| formula | space group | case | theory | remark | result | measured |
|---|---|---|---|---|---|---|
| monoclinic AgAlGeSe2S2 | C2, No. 5 | - | TM | - | average electron effective mass 0.60 mₑ | - |
| hexagonal TiAuZn | P63/mmc, No. 194 | - | r2SCAN | - | ρ × λ parallel to the c axis 8.238 10⁻¹⁶ Ω m² | - |
| tetragonal NaMgAsO4 | I-4, No. 82 | 10 GPa | PBEsol | - | atomic volume 12.7 Å^3/atom | - |
| trigonal BaOs2O6 | P-31m, No. 162 | - | optB86b-vdW | - | atomic volume 15.1 Å^3/atom | - |
| trigonal Na3HCl2 | P-3m1, No. 164 | - | PBEsol | - | Θ_D (elastic) 318.5 K | - |
| orthorhombic ordered Cs0.5Na0.5S | Imm2, No. 44 | - | HSE06 | - | atomic volume 38.4 Å^3/atom | - |
| trigonal SrCa2N2 | P-3m1, No. 164 | - | r2SCAN | - | harmonic average of the effective mass of holes over crystal directions 1.476 mₑ | - |
| trigonal RuAl3 | P-3m1, No. 164 | - | revTPSS | - | density of states within about 0.2 eV of the Fermi energy 0.553 states/eV per atom | - |
| hexagonal ordered Sc2In0.5Al0.5 | P-6m2, No. 187 | [0001]–[1-100] shear strain: +3% | r2SCAN | without LO-TO splitting | highest Γ-point phonon frequency 287 cm-1 | - |
| monoclinic Sc2AlGaN4 | C2/m, No. 12 | - | r2SCAN | without LO-TO splitting | highest Γ-point phonon frequency 681 cm-1 | - |
| tetragonal La2SbSe | P4/mmm, No. 123 | - | PET-OMat-S (machine-learned potential) | - | atomic volume 31.9 Å^3/atom | - |
| trigonal Mg3Cd2ZnSe6 | P3m1, No. 156 | at the lattice parameters of Mg3Cd2ZnS6 | HSE06 | - | calculated smallest valence-to-conduction band gap at the same k-point 2.450 eV | - |
| tetragonal CaZr2Ir2 | I4/mmm, No. 139 | - | r2SCAN | - | a-axis lattice constant 4.510 Å; c-axis length 11.02 Å; theoretical density 8.992 g/cc; average nearest-neighbor distance ⟨d_NN⟩ 2.789 Å | - |
| rhombohedral CsBrCl2 | R-3m, No. 166 | - | HISS | - | bulk modulus B 10 GPa | - |
| chalcopyrite AgInS2 | - | under biaxial strain of -1.5% in the (001) plane | B3PW91 | - | calculated E_g 1.77 eV | unstrained AgInS2 (tetragonal chalcopyrite, I-42d): band gap 1.87 eV |
| Sc3Hf2ZrNi6 | C2/m | - | PET-OMat-S (machine-learned potential) | - | atomic volume 16.0 Å^3/atom | - |
| orthorhombic MgSnAsP | I212121, No. 24 | at the lattice parameters of MgGeAsP | DD-RSH-CAM | - | calculated smallest valence-to-conduction band gap at the same k-point 1.797 eV | - |
| tetragonal SiS2 | I-42d, No. 122 | - | WC | - | atomic volume 21.6 Å^3/atom | volume 21.34 Å³/atom (diffraction) |
| L1₂-ordered Pt3Ag | - | -1.6% [001] uniaxial strain | HSE06 | doubtful | density of states within about 0.2 eV of the Fermi energy 0.638 states/eV per atom | - |
| monoclinic Rb2Pb2S3 | C2/m, No. 12 | - | PBEsol | - | bulk modulus B 15 GPa | - |
| Pt3Cd | Pm-3m | - | rSCAN | - | E_form -0.24 eV atom⁻¹ | - |
| monoclinic Cd3ZnHgSe4Te | Cm, No. 8 | - | vdW-DF | doubtful: it includes the strain energy of another functional's geometry | ΔH_mix relative to Cd3Hg2Se4Te (Cm) and Cd3Zn2Se4Te (Cm) 4.620 meV atom⁻¹ | - |
| cubic RhAsS | P213, No. 198 | - | HSE06 | - | calculated smallest valence-to-conduction band gap at the same k-point 2.278 eV | - |
| rhombohedral Mg2Zn5STe6 | R3m, No. 160 | - | PBEsol | - | calculated E_g 0.72 eV | - |
| zinc-blende MgO | - | at the lattice parameters of ZnO | HSE06 | - | calculated E_g 5.32 eV | unstrained MgO (rocksalt, Fm-3m): band gap 7.5 eV (direct) |
| orthorhombic HfMoB4 | Immm, No. 71 | - | r2SCAN | - | density of states within about 0.2 eV of the Fermi energy 0.250 states/eV per atom; direction-averaged ω_p 6.355 eV; orientationally averaged ρλ figure of merit 9.603 10⁻¹⁶ Ω m² | - |
| hexagonal Ti4InMgC2 | P-6m2, No. 187 | - | r2SCAN | - | theoretical density 4.828 g/cc; average nearest-neighbor distance ⟨d_NN⟩ 2.354 Å; a-axis lattice constant 3.112 Å; c-axis length 14.55 Å; ⟨d_NN⟩ (Mg site, 12-fold coordination) 3.137 Å | - |
| cubic YCu4In | F-43m, No. 216 | - | PBEsol | without LO-TO splitting | highest Γ-point phonon frequency 270 cm-1 | - |
| tetragonal ZrTiNi2Cu2In2 | P-4m2, No. 115 | - | r2SCAN | - | theoretical density 8.429 g/cc; average nearest-neighbor distance ⟨d_NN⟩ 2.670 Å; a-axis lattice constant 4.394 Å; c-axis length 6.257 Å; ⟨d_NN⟩ (Ni site, 14-fold coordination) 2.876 Å | - |
| rhombohedral PdNi2Ge4 | R-3m, No. 166 | under biaxial strain of +3% in the (0001) plane | AM05 | - | density of states within about 0.2 eV of the Fermi energy 0.360 states/eV per atom | - |
| tetragonal LaMn2Si2 | I4/mmm, No. 139 | - | PBEsol | - | atomic volume 16.5 Å^3/atom | volume 18.03 Å³/atom (diffraction) |
| monoclinic Ba6Se3TeS2 | C2/m, No. 12 | - | PBEsol | - | minimum optical phonon frequency ω_min at the Γ point (imaginary modes negative) 47.16 cm-1 | - |